According to DFT (PBEsol), Hf3VC4 [Pm-3m] has an energy of formation of -0.8 eV per atom. According to DFT (PBEsol), RbPtO6Cl [P312] has a volume of 15 Å³ per atom. At the PET-MAD-S 1.6 (machine-learned potential) level, ScZr2Al [I4/mmm] shows an energy of formation of -0.2 eV per atom. At the MACE-MPA-0 (machine-learned potential) level, CoNbO3 [R-3] shows a lowest optical phonon at the zone centre (negative if imaginary) of 68.80 cm⁻¹. At the DFT (PBEsol) level, BaYZn [P4/mmm] shows a volume of 31 Å³ per atom. According to mBJ, NiC2N2S2 [C2/m] has a largest spin moment on one atom of 1.644 μB. Experimentally, it has an ordered moment of 1.75 μB (for Ni, 1.5 K, neutron powder diffraction). According to DFT (PBEsol), VTiRh6 [P4/mmm] (remark: without LO-TO splitting) has a top optical phonon of 260 cm⁻¹. According to TM, Sr6SnS8 [Fm-3m] has a hole mass (harmonic mean over directions) of 0.642 m_e. At the PBEsol+SOC level, FeAu [P4/nmm] shows a density of states within about 0.2 eV of the Fermi level of 0.725 states/eV per atom, a largest spin moment on one atom of 2.621 μB and a largest orbital moment on one atom, in size of 0.047 μB. In experiments on FeAu (P4/mmm), the ordered moment is 2.5 μB (film, for Fe). At the hybrid DFT (HSE06) level, Pb5S2Se2Te [R3m] (+2% uniaxial strain parallel to [0001]) shows a lowest optical phonon at the zone centre (negative if imaginary) of 21.94 cm⁻¹. According to DFT (PBEsol), Sc6Sn2N [Fm-3m] has a density of states within about 0.2 eV of the Fermi level of 1.049 states/eV per atom, a shear modulus (Hill average) of 44.35 GPa, a Young's modulus (Hill average) of 113.8 GPa, an elastic constant C11 of 126.0 GPa, an elastic constant C12 of 67.74 GPa and an elastic constant C44 of 58.82 GPa. According to AM05, Zn5NiO6 [C2/m] (under +4.5% shear between [100] and [010]) has a largest spin moment on one atom of 1.491 μB.